First-principles data

| Compound | Symmetry | Case | Method | Remark | Result | expt. |
|---|---|---|---|---|---|---|
| orthorhombic Na2FeC5N6H4O3 | Pnnm | (001) in-plane biaxial strain of -3% | DFT-PBEsol | doubtful | hole effective mass (harmonic mean over directions) 5.229 mₑ | - |
| Au2InBi2 | P63/mmc | at 8 GPa | MS-B86bl | - | average DOS within approximately ±0.2 eV of the Fermi level 0.303 states/eV per atom | - |
| CdZrN2 | I41/amd | - | BEEF-vdW | - | calculated bandgap energy 0.55 eV | - |
| cubic MgBe3Se4 | P-43m | (001) in-plane biaxial strain of -3% | DFT-HSE06 | - | calculated lowest direct band-gap energy E_dir 3.371 eV; hole effective mass (harmonic mean over directions) 0.430 mₑ; strain energy 13.08 meV atom⁻¹; mean biaxial stress (tension positive) -3.703 GPa | - |
| monoclinic CaCdMn8As4 | P2/m | - | DFT-HSE06 | - | calculated bandgap energy 0.00 eV | - |
| orthorhombic Fe2AlB2 | Cmmm | 120° magnetic spiral | DFT-PBEsol | - | magnetization M 0.00 Bohr magnetons per atom | Fe2AlB2 (orthorhombic Fe2AlB2 type, Cmmm): saturation moment per atom = 0.5 μB (powder, SQUID magnetometry) |
| orthorhombic MnCo4Ga3 | Pmmm | - | DFT-PBEsol | - | cell parameter a 2.881 Å; b-axis lattice constant 4.001 Å; c-axis length 8.002 Å; ρ 8.998 g/cm3; average nearest-neighbor distance 2.449 Å; shortest Mn–neighbor distance in the first coordination shell 2.463 Å | - |
| tetragonal Ag5Mn2Sb | I4/mmm | using the Pd5Mn2Sb cell parameters | DFT-r2SCAN | - | calculated bandgap energy 0.00 eV | - |